Computed values

crystal; space group; system; method; remark; theoretical band gap [eV]; expt.
K₃Ta₂AsSe₁₁; #9; -; r2SCAN0; -; 2.93; -
HoNiSb; #216; r2SCAN-optimized structure; r2SCANh; 4f levels left out; 0.68; band gap 0.15 eV (thermal activation gap)
Sr4V2O4(Se2O5)(SeO3)4; Fdd2; on the r2SCAN structure; HSE06 with spin-orbit coupling; -; 4.14; band gap 2.66 eV (powder, UV-vis diffuse reflectance)
SbSeI; Pnma; -; HSE06+D3; -; 1.97; band gap 1.71 eV
α-Zn3P2; P42/nmc; -; HSE06; -; 1.17; band gap 1.51 eV (300 K)
rock-salt RbI; -; based on the r²SCAN-rVV10 crystal structure; r2SCAN0; -; 5.93; band gap 6.1 eV (rocksalt)
Pb₂MnO₄; #114; -; HSE06+D3; -; 2.65; -
Cs₂Hg₃S₄; #72; based on the r²SCAN-rVV10 crystal structure; QSGW with the vertex; -; 3.56; optical gap 2.8 eV (roughly, at an unstated temperature)
Ta3N5; Cmcm; -; r2SCAN, corrected for spin-orbit coupling; -; 1.61; -
cooperite (PtS); -; -; rVV10; -; 0.29; band gap 0.64 eV (tetragonal, B17, polycrystal, thermal gap, p-type)
KZn₄(BO₃)₃; #13; r2SCAN-optimized structure; HISS; -; 5.72; -
sillenite-type Bi₁₂TiO₂₀; -; r2SCAN-optimized structure; G₀W₀@r2SCAN; -; 3.72; optical gap 2.9 eV (sillenite, approximate absorption edge)